compound, symmetry, system, measured, functional, result
AgFeZn2F7, No. 74, -, -, PBE+U, a 7.133 Å; length of lattice vector b 7.518 Å; c lattice constant 10.76 Å
C54 TiSi2, Fddd, at 12 GPa, "TiSi2 (C54, Fddd) at ambient pressure: density = 4.02 g/cm³; TiSi2 (Fddd): a = 4.8, b = 8.268, c = 8.552 Å (diffraction, on the paper's own axes)", PBEsol, a 4.646 Å; length of lattice vector b 7.956 Å; c lattice constant 8.356 Å; crystal density 4.474 g cm⁻³; mean nearest-neighbor separation 2.475 Å; minimum first-shell coordination distance d_min of Si 2.469 Å
Cd6SSe2Te3, Cm, -2.25% biaxial strain in the (001) plane, -, PBE, a 16.30 Å; length of lattice vector b 4.407 Å; c lattice constant 10.97 Å; crystal density 5.447 g cm⁻³; mean nearest-neighbor separation 2.685 Å; minimum first-shell coordination distance d_min of S 2.581 Å
hcp Ag, No. 194, -, "a = 2.93, c = 4.79 Å (diffraction); Ag (Fm-3m): density = 10.49 g/cm³ (at STP)", PBE, a 2.939 Å; c lattice constant 4.780 Å; crystal density 10.02 g cm⁻³; mean nearest-neighbor separation 2.931 Å
MgCo2O3, No. 156, at 16 GPa, -, PBEsol, a 3.120 Å; c lattice constant 7.174 Å; crystal density 5.220 g cm⁻³; mean nearest-neighbor separation 1.861 Å
ordered Sn0.5Ge0.4Si0.1, No. 8, -, -, r2SCAN, a 14.27 Å; length of lattice vector b 4.306 Å; c lattice constant 10.54 Å; crystal density 5.360 g cm⁻³; mean nearest-neighbor separation 2.547 Å; cell angle beta (conventional cell) 119.2 degrees
K4VBi2, Cmcm, -, -, PBE, a 6.364 Å; length of lattice vector b 10.56 Å; c lattice constant 17.84 Å
Sr2Ni2Al, No. 43, -, -, PBE, a 10.03 Å; length of lattice vector b 15.28 Å; c lattice constant 5.937 Å
La2YAl3O9, No. 65, -, -, PBEsol, a 5.293 Å; length of lattice vector b 15.86 Å; c lattice constant 3.739 Å; crystal density 6.259 g cm⁻³; mean nearest-neighbor separation 2.016 Å; minimum first-shell coordination distance d_min of Al 1.863 Å
BiRuO3, No. 161, +1% (0001) biaxial strain, -, PBE, a 5.853 Å; c lattice constant 12.57 Å; crystal density 9.561 g cm⁻³; mean nearest-neighbor separation 2.139 Å; minimum first-shell coordination distance d_min of O 2.074 Å; first-shell O bond distance (max.) 2.090 Å
AgPd6AuSn4, No. 164, at 1.5 GPa, -, PBE, a 4.608 Å; c lattice constant 11.49 Å; crystal density 11.14 g cm⁻³; mean nearest-neighbor separation 2.753 Å; minimum first-shell coordination distance d_min of Ag 2.859 Å; first-shell Ag bond distance (max.) 3.138 Å
RuNiAl2, No. 123, -, -, PBEsol, a 2.973 Å; c lattice constant 5.671 Å; crystal density 7.080 g cm⁻³; mean nearest-neighbor separation 2.535 Å; minimum first-shell coordination distance d_min of Ru 2.537 Å; first-shell Ru bond distance (max.) 2.973 Å